First-principles data

CaNi (P63/mmc) by r2SCAN+rVV10 → theoretical energy gap 0.00 eV
Mg0.5Mn0.5Se (No. 216), random-alloy phase by HSE06 hybrid DFT → theoretical energy gap 3.28 eV
Sr2V0.25Sn0.75O4 (No. 139), random-alloy phase by HSE06 hybrid DFT → theoretical energy gap 2.99 eV
GaAlO3 (R32) by r2SCAN meta-GGA → theoretical energy gap 4.96 eV; vs experiment: GaAlO3 (alloy, R-3c): band gap = 6.45 eV (film, XPS energy-loss onset)
La3Ir0.125Ta0.875O7 (No. 63), random-alloy phase by HSE06 hybrid DFT (remark: The cell didn't keep the structure that is given, since the atoms of one kind of site moved 0.14 Å together, so its values are those of a distorted form) → theoretical energy gap 1.85 eV
Zn0.25Ni0.75Cr2O4 (No. 227), random-alloy phase by HSE06 hybrid DFT → theoretical energy gap 3.72 eV
Y1.5In0.5O3 (Ia-3), random alloy by HSE06 hybrid DFT → theoretical energy gap 4.49 eV; vs experiment: Y1.5In0.5O3 (alloy, Ia-3): band gap = 4.7 eV (film, UV-vis transmission)
Cu2CdSnTeS3 (I-42m), random alloy by HSE06 hybrid DFT → theoretical energy gap 0.89 eV
Mg0.938Ni0.062S (No. 225), random-alloy phase by HSE06 hybrid DFT → theoretical energy gap 3.14 eV
Al0.75Mo0.25P (No. 216), random-alloy phase by HSE06 hybrid DFT → theoretical energy gap 0.51 eV
CuGaS0.208Se1.792 (I-42d), random alloy by HSE06 hybrid DFT → theoretical energy gap 1.42 eV
Sc0.75Dy0.25AlO3 (No. 62), random-alloy phase by HSE06 hybrid DFT (remark: 4f levels left out) → theoretical energy gap 6.56 eV
TbHo3S6 (No. 11) by r2SCAN meta-GGA (remark: 4f levels left out) → theoretical energy gap 1.41 eV
tetragonal Ruddlesden–Popper La4Ni3O10 by r2SCAN meta-GGA → theoretical energy gap 0.00 eV
KMo2O2Cl6 (C2/m) by r2SCAN+U+rVV10 → theoretical energy gap 0.00 eV
GdTi0.75Sc0.25O3 (No. 62), random-alloy phase by HSE06 hybrid DFT → theoretical energy gap 2.25 eV
BPAs (As content 10.8%) (No. 216), random-alloy phase by HSE06 hybrid DFT → theoretical energy gap 1.94 eV
Ga4NbO8 (No. 12) by r2SCAN meta-GGA → theoretical energy gap 0.33 eV
Cu2HgSnTe3.6S0.4 (No. 121), random-alloy phase by HSE06 hybrid DFT → theoretical energy gap 0.40 eV
GaPAs (As content 10.9%) (No. 216), random-alloy phase by HSE06 hybrid DFT → theoretical energy gap 2.21 eV
Pb0.938Ni0.062S (No. 225), random-alloy phase by HSE06 hybrid DFT → theoretical energy gap 0.90 eV
(Al0.25Rh0.75)2O3 (No. 167), random-alloy phase by HSE06 hybrid DFT → theoretical energy gap 2.90 eV
CuAl0.75In0.25Se2 (No. 122), random-alloy phase by HSE06 hybrid DFT → theoretical energy gap 1.77 eV
AgCuCdGeS4 (No. 31), random-alloy phase by HSE06 hybrid DFT → theoretical energy gap 1.61 eV
Hf(S0.7405Te0.2595)2 (No. 164), random-alloy phase by HSE06 hybrid DFT → theoretical energy gap 0.96 eV
Sr4Fe3RuO12 (No. 123) by r2SCAN meta-GGA → theoretical energy gap 0.00 eV
La3Nb0.7Sb0.3O7 (Cmcm), random alloy by HSE06 hybrid DFT (remark: The cell didn't keep the structure that is given, since the atoms of one kind of site moved 0.17 Å together, so its values are those of a distorted form) → theoretical energy gap 4.58 eV
C16H14N4O6 (No. 14) by r2SCAN+rVV10 → theoretical energy gap 1.45 eV
SrAg0.233Cu0.767SF (No. 129), random-alloy phase by HSE06 hybrid DFT → theoretical energy gap 2.67 eV
InPSb (Sb content 62.2%) (No. 216), random-alloy phase by HSE06 hybrid DFT → theoretical energy gap 0.50 eV
BeTe0.892Se0.108 (F-43m), random alloy by HSE06 hybrid DFT → theoretical energy gap 2.71 eV
InMoF6 (No. 12) by r2SCAN+U+rVV10 → theoretical energy gap 3.18 eV